DFT results

formula; space group; case; method; remark; result; measured
Pb3AgAu; C2, #5; -; r²SCAN; -; "unit-cell parameter a 11.32 Å; lattice parameter b 6.794 Å; c 6.963 Å; calculated density 11.72 g/cm^3; average nearest-neighbour interatomic distance 2.929 Å; angle between the a and c axes of the conventional cell 101.2 deg"; -
NbNa2PO6; R32, #155; -; GGA-PBEsol; -; "calculated density 3.133 g/cm^3; average nearest-neighbour interatomic distance 1.773 Å; unit-cell parameter a 5.607 Å; c 15.53 Å; mean bond length between the P site and its 3 nearest neighbours 1.500 Å"; -
aragonite-type lead carbonate; -; -; GGA-PBE; -; electron band mass 0.67 m0; -
Ni6Ru2GeSi3; Pm, #6; -; GGA-PBEsol; -; mean bond length between the Ru site and its 13 nearest neighbours 2.610 Å; -
SnGe3S4; Cm, #8; -; GGA-PBEsol; -; mean bond length between the S site and its 6 nearest neighbours 2.829 Å; -
Zn2Mg3Se5; Immm, #71; -; GGA-PBEsol; doubtful; harmonic average of the effective mass of holes over crystal directions 0.430 m0; -
CoRuB; Fmmm, #69; on the lattice of FeCoB; LDA; -; "electronic density of states near the Fermi level (within about 0.2 eV) 1.142 states/eV per atom; spin polarization near the Fermi level -16.69 %; maximum site-projected spin moment 0.675 μB"; -
trigonal selenium; -; -; optB88-vdW; doubtful: it relaxed to a cell whose proportions differ from the given one's by over 8%; "elastic modulus C33 86.15 GPa; elastic modulus C44 28.38 GPa; VRH Poisson's ratio 0.246"; C33 74.1 GPa (hexagonal, single crystal, 300 K), C44 18.3 GPa (at room temperature, on a single crystal), Poisson's ratio 0.27
Mn2MgRb3F9; P63/mmc, #194; -; PBE+U; -; cell volume per atom 16 Å³/atom; -
Hf3ReS4Se4; P3m1; at 4 GPa; LDA; -; calculated E_gap 0.0 eV; -
TaNb2TiC4; P2/m, #10; +1.2% uniaxial strain along [010]; r²SCAN+rVV10; -; "electronic density of states near the Fermi level (within about 0.2 eV) 0.335 states/eV per atom; E_strained − E_unstrained 2.494 meV atom⁻¹; uniaxial stress (+ tensile, − compressive) 5.960 GPa"; -
HZO; Pc, #7; -; PBE0@PBE; -; calculated E_gap 6.7 eV; -
aluminum nitride; -; -0.8% biaxial strain in the (10-10) plane; LDA; -; calculated minimum direct energy gap 4.231 eV; unstrained AlN (2H, P63mc): band gap 6.2 eV (direct)
rock-salt vanadium monohydride; Fm-3m, #225; -; LAK; -; "electronic density of states near the Fermi level (within about 0.2 eV) 0.761 states/eV per atom; average Fermi velocity 2.663 10⁵ m/s"; -
calcium sulphate; F-43m, #216; at 3 GPa; PBEsol+D3; -; electron band mass 0.71 m0; -
tetragonal SiS2; I-42d; -4.5% uniaxial strain along [100]; LDA; without LO-TO splitting; top zone-centre optical mode 544 cm-1; unstrained SiS2 (bulk chain structure of edge-sharing tetrahedra, Ibam): highest zone-centre phonon 630 cm⁻¹ (Raman)
CoFeB; Ima2, #46; -; MACE-MPA-0 (machine-learned potential); without LO-TO splitting; top zone-centre optical mode 510 cm-1; -
AlGaS3; R-3, #148; -; GGA-PBEsol; -; "calculated density 3.658 g/cm^3; average nearest-neighbour interatomic distance 2.373 Å; unit-cell parameter a 6.075 Å; c 16.44 Å; mean bond length between the S site and its 4 nearest neighbours 2.434 Å"; -
Mn2ReCSn; P4/mmm, #123; +1% biaxial strain in the (001) plane; SCAN; -; magnetic moment per atom 1.0 Bohr magnetons per atom; -
B2 FeCo; -; -; GGA-PBEsol; -; "unit-cell parameter a 2.799 Å; calculated density 8.691 g/cm^3; average nearest-neighbour interatomic distance 2.424 Å"; a = 2.85 Å (B2, 298 K), density 8.23 g/cm³ (wairauite, calculated from X-ray cell)
TiTa2Si6; C222, #21; -; GGA-PBEsol; -; first-shell Ta bond distance (max.) 2.767 Å; -
MoZrN2; P-3m1, #164; -; GGA-PBEsol; -; cell volume per atom 11 Å³/atom; -
WTa3C2N2; Cm, #8; -1.2% biaxial strain in the (100) plane; GGA-PBE; -; cell volume per atom 11 Å³/atom; -
Pb2Ni3; R-3m, #166; -; EAM (force field); without LO-TO splitting; top zone-centre optical mode 229 cm-1; -
lithium manganese(III) oxide; P2/c, #13; +3% shear strain between [001] and [010]; PBE+U; -; maximum site-projected spin moment 3.689 μB; LiMnO2 (Pmmn): ordered moment 3.69 μB (for Mn, at 11 K, by neutron diffraction, on a powder)
PbTi2HfO6; P4/mmm; -; r²SCAN; doubtful; electronic density of states near the Fermi level (within about 0.2 eV) 0.288 states/eV per atom; -
TiTaO4; P-421m, #113; -; LDA; -; calculated E_gap 0.0 eV; -
In4Ag6AuCu; Cm, #8; -; GGA-PBEsol; -; cell volume per atom 18 Å³/atom; -
TaNb4P5; P-6m2; -; r²SCAN+rVV10; -; calculated E_gap 0.0 eV; -
Si7Ge; Cm, #8; -; vdW-DF2; -; calculated minimum direct energy gap 0.887 eV; -
wurtzite mercuric selenide; -; on the lattice of CdSe; GGA-PBE; -; "average nearest-neighbour interatomic distance 2.684 Å; mean bond length between the Hg site and its 4 nearest neighbours 2.686 Å"; -
GaInY2Se6; P-6m2, #187; -; HSE; -; calculated E_gap 0.3 eV; -